{"compound": "Y2SeO6", "space_group": "I-42m", "method": "HSE12s", "calculated Eg^dir [eV]": 6.248}
{"compound": "Cd4Zn4Se7Te", "space_group": "Pmm2", "system": "+1.5% shear strain between [001] and [100]", "method": "GW (G₀W₀@HSE06)", "calculated Eg^dir [eV]": 1.780}
{"compound": "SbS2", "space_group": "C2/m", "system": "starting from the C2/m structure", "method": "B1WC", "calculated Eg^dir [eV]": 2.137}
{"compound": "orthorhombic yttrium orthoaluminate", "system": "+1% isotropic strain within the (100) plane", "method": "PBEsol", "calculated Eg^dir [eV]": 5.621}
{"compound": "Ge3SiC4", "space_group": "P-6m2", "system": "under uniaxial strain of -1% in the [11-20] direction", "method": "GW (G₀W₀@r²SCAN)", "calculated Eg^dir [eV]": 2.197}
{"compound": "C7H11NO5", "space_group": "P-1", "system": "under uniaxial strain of -1% in the [010] direction", "method": "rVV10", "calculated Eg^dir [eV]": 2.701}
{"compound": "anticotunnite lithium oxide", "method": "r2SCAN", "calculated Eg^dir [eV]": 6.757}
{"compound": "Cs3MoO3H3", "space_group": "R3", "system": "under uniaxial strain of -1% in the [1-100] direction", "method": "r2SCAN", "calculated Eg^dir [eV]": 3.329}
{"compound": "AlGaNb2O8", "space_group": "Cm", "system": "under uniaxial strain of +0.5% in the [001] direction", "method": "HSE06", "calculated Eg^dir [eV]": 5.374}
{"compound": "iodine pentafluoride (IF5)", "space_group": "Cmc21", "system": "P = 2 GPa", "method": "GW (G₀W₀@r²SCAN)", "calculated Eg^dir [eV]": 8.426}
{"compound": "Pb3SnS4", "space_group": "C2/c", "system": "under uniaxial strain of -1% in the [001] direction", "method": "HSE03", "calculated Eg^dir [eV]": 0.283}
{"compound": "chalcopyrite silver aluminum sulfide", "system": "sheared by +3% between the [110] and [001] axes", "experiment": "unstrained AgAlS2 (I-42d): band gap 3.19 eV (single crystal, 300 K, thermoreflectance)", "method": "r2SCAN", "calculated Eg^dir [eV]": 2.510}
{"compound": "Pb4CdS3Se2", "space_group": "I4/mmm", "system": "-2.4% uniaxial strain along [001]", "method": "HSE06", "calculated Eg^dir [eV]": 0.940, "E(ε) − E(0) [meV per atom]": 5.385, "uniaxial normal stress (compression negative) [GPa]": -2.748}
{"compound": "C2Cl4N3P", "space_group": "Cmcm", "method": "evGW0@r²SCAN", "calculated Eg^dir [eV]": 6.753}
{"compound": "perovskite rubidium calcium hydride", "system": "+1.6% isotropic strain within the (001) plane", "method": "evGW@r²SCAN", "calculated Eg^dir [eV]": 7.403}
{"compound": "GaSiO3", "space_group": "P-31m", "system": "+2.25% shear strain between [1-100] and [0001]", "method": "GW (G₀W₀@HSE06)", "calculated Eg^dir [eV]": 7.024}
{"compound": "YAgMo2O8", "space_group": "P-3m1", "method": "PBEsol", "calculated Eg^dir [eV]": 3.044}
{"compound": "InAl5As3P3", "space_group": "P3m1", "system": "-0.75% uniaxial strain along [11-20]", "method": "B3LYP", "calculated Eg^dir [eV]": 2.415}
{"compound": "NaAgTa2N4", "space_group": "P1", "system": "P = 4 GPa", "method": "SCAN", "calculated Eg^dir [eV]": 2.154}
{"compound": "3R-Lu2CCl2", "system": "P = 1 GPa", "method": "B1WC", "calculated Eg^dir [eV]": 1.962}
{"compound": "cadmium dolomite (CdMgC2O6)", "method": "PBEsol", "calculated Eg^dir [eV]": 4.600}
{"compound": "cadmium bromide (CdBr2)", "system": "two-dimensional (2D) nanosheet, εyy = +2%, other strain components zero, y in-plane and ⊥ shortest lattice vector", "method": "PBEsol", "calculated Eg^dir [eV]": 3.277}
{"compound": "MgCd3Se4", "space_group": "P21/m", "method": "HSE06", "calculated Eg^dir [eV]": 0.918}
{"compound": "CdSbS2Cl", "space_group": "C2/m", "method": "LDA", "calculated Eg^dir [eV]": 1.413}
{"compound": "C40 CrSi2", "space_group": "P6222", "system": "+0.75% biaxial strain in the (0001) plane", "experiment": "unstrained CrSi2 (P6222): smallest direct gap 0.67 eV (optical absorption)", "method": "HSE06", "calculated Eg^dir [eV]": 1.607, "E(ε) − E(0) [meV per atom]": 1.711, "⟨σ∥⟩ (tension positive) [GPa]": 3.376}
{"compound": "Ag2InAsSe4", "space_group": "I-4", "system": "on the lattice of Ag2InAsTe4", "method": "HSE06", "calculated Eg^dir [eV]": 1.709}
{"compound": "In2Al2PAs3", "space_group": "Cmm2", "method": "HSE06", "calculated Eg^dir [eV]": 1.689}
{"compound": "monoclinic Ba2BiTaO6", "experiment": "Ba2BiTaO6 (R-3): band gap 3.2 eV (film, 40 nm, optical absorption)", "method": "rev-vdW-DF2", "calculated Eg^dir [eV]": 2.654}
{"compound": "TlNbO4", "space_group": "P2/c", "system": "at the lattice parameters of InNbO4", "method": "DSH", "calculated Eg^dir [eV]": 4.618}
{"compound": "kyanite (Al2SiO5)", "space_group": "P-1", "experiment": "band gap 9.4 eV (kyanite, 300 K, normal-incidence specular reflectance)", "method": "PBE0@PBE", "calculated Eg^dir [eV]": 8.592}
{"compound": "Bi2Si3O9", "space_group": "P63/m", "system": "P = 4 GPa", "method": "DD-RSH-CAM", "calculated Eg^dir [eV]": 6.348}
{"compound": "PdO2F2", "space_group": "P-1", "system": "P = 0.5 GPa", "method": "GW (G₀W₀@r²SCAN)", "calculated Eg^dir [eV]": 2.655}